Calculated properties

Within r2SCAN meta-GGA, K2Hf(BO3)2 (P-3m1, No. 164) is found to have a volume of 13.9 Å³/atom.

Hg3(SCN)Cl2 (I4/mmm, No. 139) was studied in r2SCAN meta-GGA, where its volume equals 24.5 Å³/atom.

Within r2SCAN+rVV10, CsCu2I3 (Cmcm, No. 63) is found to have a volume of 33.9 Å³/atom. In the lab, it shows a volume of 35.30 Å³/atom (diffraction).

Within DFT (PBEsol), Li6Co7Al16 (Fm-3m, No. 225) is found to have a volume of 13.8 Å³/atom.

Within DFT (PBEsol), Ho2ThMgAs4 (P4/mmm, No. 123) is found to have a volume of 24.1 Å³/atom.

LiAg3Te4 (Pnma, No. 62) was studied in r2SCAN+rVV10, where its volume equals 25.8 Å³/atom.

YPd2Al3 (P6/mmm, No. 191) was studied in r2SCAN meta-GGA, where its volume equals 17.5 Å³/atom.

Zr2Mo3Al (P6_3/mmc, No. 194) was studied in r2SCAN meta-GGA, where its volume equals 17.9 Å³/atom.

Within r2SCAN meta-GGA, Fe2NiSi (F-43m) is found to have a volume of 11.1 Å³/atom.

Within rev-vdW-DF2, PbI4 (I4/mmm, No. 139) is found to have a volume of 41.3 Å³/atom.

MgZr2CF4 (P-3m1) was studied in DFT (PBEsol), where its volume equals 13.7 Å³/atom.

Within r2SCAN meta-GGA, Na2SrGeO4 (I-42m) is found to have a volume of 13.7 Å³/atom.

CaPb3 (Imm2, No. 44) was studied in r2SCAN meta-GGA, where its volume equals 30.4 Å³/atom. As measured, CaPb3 (Pm-3m) has a volume of 29.25 Å³/atom (diffraction).

Within DFT (PBEsol), LaTiN2 (P4/nmm, No. 129) is found to have a volume of 14.0 Å³/atom.

TmPt4Al (I4/mmm, No. 139) was studied in r2SCAN meta-GGA, where its volume equals 15.9 Å³/atom.

Within r2SCAN+rVV10, KHTe (R3m, No. 160) is found to have a volume of 30.0 Å³/atom.